rock salt silver monobromide, I_Br, 1 of 16 replaced / PBEsol0 / calculated widest gap near the Fermi level: 2.451 eV / calculated gap between filled and empty levels: 2.451 eV; vs measured: AgBr (Fm-3m): band gap = 2.69 eV (an indirect gap, at 4.2 K, by optical absorption, on a pure crystal)
lithium fluoride (#139), with -1.6% equibiaxial strain applied parallel to (001) / DFT (r2SCAN) / calculated widest gap near the Fermi level: 10.44 eV / calculated gap between filled and empty levels: 10.44 eV; vs measured: unstrained LiF (Fm-3m): band gap = 14.0 eV (approximate value)
MgCd2Te3 (#156), Sb_Te (site 5 of 6), 1 of 18 replaced / hybrid DFT (HSE06) / calculated widest gap near the Fermi level: 1.723 eV / calculated gap between filled and empty levels: 0.000 eV
CdZn6Se3Te4 (#160), neutral V_Te (site 4 of 4), 42 atoms/cell / DFT (r2SCAN) / calculated widest gap near the Fermi level: 0.309 eV / calculated gap between filled and empty levels: 0.309 eV
AgBiCr2O8 (#82) / PBEsol+U / calculated widest gap near the Fermi level: 1.542 eV / calculated gap between filled and empty levels: 1.542 eV
Fr2ZnSe2 (#72), Ga_Zn, 1 of 6 replaced / hybrid DFT (HSE06) / calculated widest gap near the Fermi level: 1.928 eV / calculated gap between filled and empty levels: 0.238 eV / net spin moment of the cell: 1 μB / largest spin moment on one atom: 0.230 μB
ordered In0.75Ga0.25As (#25) / HSEsol+SOC / calculated widest gap near the Fermi level: 0.437 eV / calculated gap between filled and empty levels: 0.437 eV; vs measured: In0.75Ga0.25As (alloy, F-43m): band gap = 0.57 eV (12 K, band-to-band photoluminescence peak)
Cs2TaSBr5 (#107) / DFT (r2SCAN) / calculated widest gap near the Fermi level: 2.135 eV / calculated gap between filled and empty levels: 2.135 eV
SnSb2Te4 (#166) / GW (G0W0 from r2SCAN) / calculated widest gap near the Fermi level: 0.435 eV / calculated gap between filled and empty levels: 0.435 eV
K3Ag3Os3ICl17 (#1) / HSEsol / calculated widest gap near the Fermi level: 1.528 eV / calculated gap between filled and empty levels: 1.198 eV / largest spin moment on one atom: 1.344 μB
cubic monocalcium silicate perovskite (#221), Co_Ca, doped with 25% cobalt / DFT (PBEsol) (remark: doubtful: the cell's symmetry or starting geometry may have kept it from a lower structure) / calculated widest gap near the Fermi level: 2.514 eV / calculated gap between filled and empty levels: 0.702 eV
SrSnO3 (P21/m) / hybrid DFT (HSE06) / calculated widest gap near the Fermi level: 4.018 eV / calculated gap between filled and empty levels: 4.018 eV; vs measured: SrSnO3 (Pnma): band gap = 3.9 eV (powder, 295 K, UV-Vis-NIR reflectance)
Cd3HgS4 (P-43m), Ag substituting for Cd, 1 in 12 / hybrid DFT (HSE06) / calculated widest gap near the Fermi level: 1.463 eV / calculated gap between filled and empty levels: 0.000 eV
BaH4O2I2 (#15), S_I, 1 of 8 replaced / DD-r2SCANH (remark: doubtful) / calculated widest gap near the Fermi level: 3.444 eV
HfMnO4 (#13), F_O (next to 2 Hf and 1 Mn), 1 of 16 replaced / hybrid DFT (HSE06) (remark: not the ground state) / calculated widest gap near the Fermi level: 2.626 eV / calculated gap between filled and empty levels: 2.626 eV / net spin moment of the cell: 13 μB / largest spin moment on one atom: 3.433 μB
MgCd2SSe2 (#8), Bi_Se (site 4 of 4), 1 of 12 replaced / r2SCAN+D4 / calculated widest gap near the Fermi level: 0.452 eV / calculated gap between filled and empty levels: 0.452 eV